First-principles data

Formula; Symmetry; Method; Remark; Net moment [μB per atom]; expt.
CuInSn2SiN4; No. 1; r²SCAN+rVV10; -; 0.0; -
Ca3ScAlSb4; No. 1; r²SCAN; -; 0.0; -
MoP2S2; No. 194; r²SCAN+rVV10; -; 0.0; -
Ta2MnCo5B2; No. 127; r²SCAN; -; 0.8; -
PdCrSe3; No. 6; r²SCAN+rVV10; -; 0.0; -
GaGe2Sb; I-42d; r²SCAN+rVV10; -; 0.0; -
Cu3MoO3; C2/m; r²SCAN; -; 0.0; -
YScF6; No. 225; r²SCAN; -; 0.0; -
Sr3O2; No. 139; r²SCAN; -; 0.0; -
MnGe; No. 123; r²SCAN; -; 0.0; MnGe (cubic B20 (FeSi type), P213): saturation moment per atom 1 μB (ceramic, high-field magnetisation)
Zn3(PO4)2; P21/c; r²SCAN; -; 0.0; -
Ba2NiAs2; C2/m; r²SCAN; -; 0.0; -
ZnFeAl2Te6; No. 3; r²SCAN+rVV10; -; 0.0; -
Cu2Al2O5; C2/c; r²SCAN; -; 0.0; -
CrFe3As3; No. 8; r²SCAN+rVV10; -; 1.6; -
Zn3Mn5O8; No. 217; r²SCANh; -; 0.0; -
ZnHfN2; No. 29; r²SCAN; -; 0.0; -
RhZrTe4; P63/mmc; r²SCAN+rVV10; -; 0.0; -
Rh2FeAl; I4/mmm; r²SCAN; -; 1.1; -
Mg5As2Te2; No. 164; r²SCAN+rVV10; -; 0.0; -
LaSn3Si3; P-3; r²SCAN; -; 0.0; -
AlBN2; Pm; r²SCAN; -; 0.0; -
MnFe3In4O12; Pmmn; r²SCAN+U; -; 0.0; -
Cr2NbN2; No. 12; r²SCAN+rVV10; -; 0.0; -
Fe4Ir3Ga; No. 187; r²SCAN; -; 0.7; -
PON; P-6; r²SCAN; -; 0.0; -
Li2O; No. 174; r²SCAN; -; 0.0; -
V3Fe5Zn2; No. 8; r²SCAN; the magnetic order is undecided; 0.8; -
CoNi6Ga; P-6m2; r²SCAN; -; 0.6; -
InVTe3; No. 11; r²SCAN+rVV10; the magnetic order is undecided; 0.4; -
TiTa4B6; No. 65; r²SCAN; -; 0.0; -
Sr4CoP3; No. 11; r²SCAN; -; 0.0; -